Computed values

[PET-OMat-S+D3(BJ) (machine-learned potential)] Ga8Te2Se3S3 (P3m1): formation energy from the elements = -0.5 eV atom⁻¹
[r²SCAN] Cs3ZnBr5 (I4/mcm): average volume per atom = 40 Å³ per atom
[PBE] ordered Sn₀.₇₅Si₀.₂₅ (P3m1, no. 156), under biaxial strain of -1% in the (0001) plane: elastic strain energy = 2.453 meV per atom, direction-averaged in-plane stress σ_ip (positive for tension) = -1.081 GPa
[r²SCAN+rVV10] theophrastite (H₂NiO₂), at 1 gigapascals: (V − V_0)/V_0 = -1.348 %
[r²SCAN] GeNbSiTi (Pmmm, no. 47), at 10 gigapascals: mean density of states in a window of roughly ±0.2 eV centred on E_F = 0.515 states/eV per atom, average Fermi velocity = 5.181 10⁵ m/s
[PBEsol] Al₂Ba₃O₈Zr (Cm, no. 8): formation energy from the elements = -3.1 eV atom⁻¹
[PBEsol] CdCu₂O₄Sn (P-3m1, no. 164), under biaxial strain of +1.5% in the (0001) plane, other dimensions fixed: nearest-neighbor distance averaged over all atoms = 1.909 Å, min. O–1NN distance = 1.758 Å, longest O bond length in the first coordination shell = 1.855 Å
[PBEsol] CrGeTe3, sheet, -1.2% biaxial strain in its plane: IP = 4.7 eV
[PBEsol] Cs2SiBrI5 (I4mm): average volume per atom = 39 Å³ per atom
[PBE] CaO₆PbRuZr (F-43m, no. 216): mean density of states in a window of roughly ±0.2 eV centred on E_F = 0.264 states/eV per atom, spin polarization near E_F = -96.28 %
[PBEsol] L12 GaPt₃, uniaxially strained by +0.75% along [111]: average volume per atom = 15 Å³ per atom [measured: unstrained GaPt3 (P4/mbm): volume 14.76 Å³/atom (diffraction)]
[vdW-DF2] ditantalum pentoxide (Pmmn, no. 59): formation energy from the elements = -3.2 eV atom⁻¹ [measured: Ta2O5 (phase not stated): formation enthalpy -2040 kJ/mol (298 K)]
[PBEsol] CoFeSn₂ (P6/mmm, no. 191): average volume per atom = 17 Å³ per atom
[PBE] La2YLuO6 (P3m1), -3% biaxial strain in the (0001) plane, other dimensions held (remark: doubtful): directionally averaged hole effective mass (harmonic mean) = 1.633 m0
[rev-vdW-DF2] Ba₂O₆SnZr (Fm-3m, no. 225), strained +1.2% in shear between [001] and [110] (remark: doubtful): electron effective mass m* = 0.46 m0
[PBE] Hf₁₁O₂₄V (Pmm2, no. 25): electron effective mass m* = 3.18 m0
[PET-OMat-S (machine-learned potential)] Ga5AlAs6 (P3m1): average volume per atom = 24 Å³ per atom
[PET-OMAD-S (machine-learned potential)] S₂ScTl (P6₃/mmc, no. 194), under biaxial strain of +2% in the (0001) plane: average volume per atom = 23 Å³ per atom
[PBE] Pb2ZrTiO6 (Pmm2), -2.25% biaxial strain in the (100) plane: longest Pb bond length in the first coordination shell = 2.647 Å, ε_⊥ (normal to the (100) plane) = 1.792 %
[PBEsol] AgSTeY (R3m, no. 160) (remark: doubtful): electron effective mass m* = 1.03 m0
[PBEsol] K4Cl3Br (R-3m), +3% biaxial strain in the (0001) plane: ε_⊥ (normal to the (0001) plane) = -3.269 %
[PBEsol] CoRh (R-3m, no. 166), at 4.5 gigapascals: a = 2.592 Å, unit cell dimension c = 12.43 Å, crystal density = 11.15 g/cm^3, nearest-neighbor distance averaged over all atoms = 2.555 Å, min. Rh–1NN distance = 2.555 Å, longest Rh bond length in the first coordination shell = 2.592 Å
[PET-OMat-S (machine-learned potential)] alpha-quartz silicon(IV) oxide (P3₂21, no. 154), under biaxial strain of +1% in the (0001) plane, other dimensions fixed: elastic strain energy = 0.760 meV per atom, direction-averaged in-plane stress σ_ip (positive for tension) = 0.929 GPa
[AM05] manganese disulphide (Pnnm, no. 58), uniaxially strained by -0.75% along [100]: mean density of states in a window of roughly ±0.2 eV centred on E_F = 0.288 states/eV per atom, largest atomic spin magnetic moment = 1.089 μB, elastic strain energy = 0.669 meV per atom, uniaxial tensile stress (negative in compression) = -1.939 GPa [measured: unstrained MnS2 (pyrite, Pa-3): ordered moment 5 μB (for Mn)]